| Formula | Space group | Case | Theory | Result | lab value |
|---|---|---|---|---|---|
| BaMgO₂ | P4/nmm | at a pressure of 16 GPa | DFT-HSE06 | a-axis lattice constant 3.788 Å; unit cell dimension c 7.399 Å; density ρ 6.057 g/cm³; ⟨dNN⟩ 2.094 Å; distance from magnesium to the closest atom in its first coordination shell 1.952 Å; first-shell Mg bond distance (max.) 1.986 Å | - |
| Ag₄Zn | Immm | - | DFT-r2SCAN | a-axis lattice constant 2.859 Å; b-axis lattice constant 4.015 Å; unit cell dimension c 14.50 Å; density ρ 9.911 g/cm³; ⟨dNN⟩ 2.825 Å | - |
| InGa3PSb3 | P3m1 | -1% uniaxial strain along [0001] | DFT-r2SCAN | a-axis lattice constant 4.288 Å; unit cell dimension c 14.05 Å; density ρ 5.344 g/cm³; ⟨dNN⟩ 2.570 Å; distance from gallium to the closest atom in its first coordination shell 2.373 Å; first-shell Ga bond distance (max.) 2.657 Å | - |
| germanium(IV) sulfide (GeS₂) | I4̄2d | - | DFT-HSE06 | a-axis lattice constant 5.732 Å; unit cell dimension c 9.013 Å; density ρ 3.068 g/cm³; ⟨dNN⟩ 2.226 Å; distance from germanium to the closest atom in its first coordination shell 2.226 Å; first-shell Ge bond distance (max.) 2.226 Å | a = 5.48, c = 9.14 Å (II); GeS2 (orthorhombic, Fdd2): density 3.01 g/cm³ |
| ScS2 | C2/m | - | DFT-r2SCAN | a-axis lattice constant 8.569 Å; b-axis lattice constant 3.969 Å; unit cell dimension c 6.970 Å; density ρ 3.069 g/cm³; ⟨dNN⟩ 2.396 Å; average S nearest-neighbor distance 2.310 Å | - |
| AlGaS₂Se | Cm | -0.5% (100) biaxial strain | DFT-r2SCAN | a-axis lattice constant 12.44 Å; b-axis lattice constant 3.733 Å; unit cell dimension c 5.450 Å; density ρ 3.472 g/cm³; ⟨dNN⟩ 2.261 Å; distance from gallium to the closest atom in its first coordination shell 2.209 Å | - |
| niobium gallium carbide MAX phase | P6₃/mmc | - | DFT-r2SCAN | a-axis lattice constant 3.138 Å; unit cell dimension c 13.55 Å; density ρ 7.690 g/cm³; ⟨dNN⟩ 2.345 Å | a = 3.131 Å (Cr2AlC type), density 7.73 g/cm³ (theoretical density from lattice parameters) |
| Au3Ag2 | C2/m | -1.2% biaxial strain in the (001) plane | DFT-r2SCAN | a-axis lattice constant 9.512 Å; b-axis lattice constant 2.877 Å; unit cell dimension c 7.176 Å; density ρ 15.47 g/cm³; ⟨dNN⟩ 2.869 Å; distance from silver to the closest atom in its first coordination shell 2.868 Å | - |
| strontium hafnate (SrHfO₃) | R3̄ | +2% (0001) biaxial strain | DFT-r2SCAN | a-axis lattice constant 5.761 Å; unit cell dimension c 15.79 Å; density ρ 6.895 g/cm³; ⟨dNN⟩ 2.151 Å; distance from oxygen to the closest atom in its first coordination shell 2.069 Å; first-shell O bond distance (max.) 2.175 Å | unstrained SrHfO3 (perovskite): density 7.74 g/cm³ (from unit-cell volume) |
| ScHfIr2 | I4/mmm | - | DFT-r2SCAN | a-axis lattice constant 4.412 Å; unit cell dimension c 6.977 Å; density ρ 14.86 g/cm³; ⟨dNN⟩ 2.812 Å | - |
| B₄NiZr | Cmmm | - | DFT-PBEsol | a-axis lattice constant 7.108 Å; b-axis lattice constant 9.090 Å; unit cell dimension c 3.240 Å; density ρ 6.128 g/cm³; ⟨dNN⟩ 1.914 Å | - |
| 2H delafossite silver aluminum oxide | - | uniaxial [11̄00] strain of +2.25% | DFT-r2SCAN | a-axis lattice constant 2.924 Å; unit cell dimension c 12.23 Å; density ρ 6.207 g/cm³; ⟨dNN⟩ 1.963 Å; distance from aluminum to the closest atom in its first coordination shell 1.914 Å; first-shell Al bond distance (max.) 1.949 Å | unstrained AgAlO2 (P63/mmc): a = 2.896, c = 12.219 Å (structure determination) |
| Ir₂LaTa₂ | I4/mmm | - | DFT-r2SCAN | a-axis lattice constant 4.461 Å; unit cell dimension c 10.69 Å; density ρ 13.83 g/cm³; ⟨dNN⟩ 2.754 Å | - |
| PtSSe₃Ti | Pm | - | r2SCAN+D3(BJ) | a-axis lattice constant 5.885 Å; b-axis lattice constant 3.583 Å; unit cell dimension c 5.956 Å; density ρ 6.769 g/cm³; ⟨dNN⟩ 2.423 Å; interaxial angle β in the conventional cell 90.43 degrees | - |
| Co₃Ge₂ | R3̄m | - | DFT-r2SCAN | a-axis lattice constant 4.949 Å; unit cell dimension c 18.35 Å; density ρ 8.242 g/cm³; ⟨dNN⟩ 2.415 Å | - |
| Ga₄S₅Se₃ | P1 | -1.2% (001) biaxial strain | DFT-r2SCAN | a-axis lattice constant 6.427 Å; b-axis lattice constant 7.240 Å; unit cell dimension c 7.516 Å; density ρ 3.914 g/cm³; ⟨dNN⟩ 2.266 Å; distance from gallium to the closest atom in its first coordination shell 2.188 Å | - |
| GaIr₂YZr | F222 | - | DFT-r2SCAN | a-axis lattice constant 5.753 Å; b-axis lattice constant 5.755 Å; unit cell dimension c 11.92 Å; density ρ 10.67 g/cm³; ⟨dNN⟩ 2.718 Å; mean separation ⟨d⟩ between gallium and its 8 closest neighbors 2.763 Å | - |
| Ag₄Cl₅Na | I4/mmm | - | DFT-r2SCAN | a-axis lattice constant 3.929 Å; unit cell dimension c 27.77 Å; density ρ 4.895 g/cm³; ⟨dNN⟩ 2.769 Å | - |
| Se₂SnSr | Cm | - | DFT-HSE06 | a-axis lattice constant 6.224 Å; b-axis lattice constant 6.165 Å; unit cell dimension c 6.253 Å; density ρ 5.042 g/cm³; ⟨dNN⟩ 2.855 Å; interaxial angle β in the conventional cell 90.12 degrees | - |
| Ag₂MgSnTe₄ | I4̄ | - | DFT-HSE06 | a-axis lattice constant 6.507 Å; unit cell dimension c 12.76 Å; density ρ 5.342 g/cm³; ⟨dNN⟩ 2.787 Å; distance from magnesium to the closest atom in its first coordination shell 2.797 Å; first-shell Mg bond distance (max.) 2.797 Å | - |
| AlMo₆Si | Pm3̄ | - | DFT-r2SCAN | a-axis lattice constant 4.915 Å; density ρ 8.822 g/cm³; ⟨dNN⟩ 2.515 Å | - |
| SbY₂Zn | Amm2 | - | DFT-r2SCAN | a-axis lattice constant 4.168 Å; b-axis lattice constant 4.354 Å; unit cell dimension c 11.19 Å; density ρ 5.966 g/cm³; ⟨dNN⟩ 2.909 Å | - |
| YZr₃ | P4/mmm | - | DFT-r2SCAN | a-axis lattice constant 3.197 Å; unit cell dimension c 9.991 Å; density ρ 5.895 g/cm³; ⟨dNN⟩ 3.183 Å | - |
| CaGa₃La₂ | P4/mmm | - | DFT-r2SCAN | a-axis lattice constant 3.711 Å; unit cell dimension c 11.34 Å; density ρ 5.605 g/cm³; ⟨dNN⟩ 3.213 Å | - |